Calculated properties

With DFT (PBEsol), we obtain for Sb2O5 (space group Fdd2, orthorhombic) ((001) biaxial strain, ε = +2%) (remark: doubtful) a ⟨ε∞⟩ of 4.858 and an orientationally averaged refractive index in the long-wavelength limit of 2.204. When unstrained Sb2O5 (C2/c) is measured, the refractive index is 2 (at 589 nm).

Calculations on Li2O (space group P42/mnm, tetragonal) ((110) biaxial strain, ε = -3.6%) with DFT-LDA yield a ⟨ε∞⟩ of 3.033 and an orientationally averaged refractive index in the long-wavelength limit of 1.741. Experiment gives unstrained Li2O (Fm-3m) an electronic permittivity of 2.68 (infrared reflectivity). Experiment gives unstrained Li2O (antifluorite (C1), Fm-3m) a refractive index of 1.644 (at 589 nm).

Calculations on KTaF6 (space group Fm-3m) with DFT (r2SCAN) yield a ⟨ε∞⟩ of 1.684, an orientationally averaged refractive index in the long-wavelength limit of 1.298 and a ne − no of 0.000.

With DFT (PBEsol), we obtain for Ba4P2O (space group Cmce, orthorhombic) ((001) biaxial strain, ε = -0.5%) (remark: doubtful) a ⟨ε∞⟩ of 8.518 and an orientationally averaged refractive index in the long-wavelength limit of 2.918.

With GAM, we obtain for SrCu2Se2 (space group P-3m1, trigonal) (remark: doubtful) a ⟨ε∞⟩ of 8.572 and an orientationally averaged refractive index in the long-wavelength limit of 2.928.

Calculations on Ga2Sc3N5 (space group R3m, rhombohedral) with r2SCAN+D3(BJ)-ATM yield a ⟨ε∞⟩ of 6.152, an orientationally averaged refractive index in the long-wavelength limit of 2.480 and a ne − no of -0.066.

With DFT (PBEsol), we obtain for Ba2LaTaS6 (space group R-3) (remark: doubtful) a ⟨ε∞⟩ of 8.729 and an orientationally averaged refractive index in the long-wavelength limit of 2.954.

With DFT (r2SCAN), we obtain for Ga4AlAs5 (space group I-4, tetragonal) (remark: doubtful) a ⟨ε∞⟩ of 10.74 and an orientationally averaged refractive index in the long-wavelength limit of 3.277.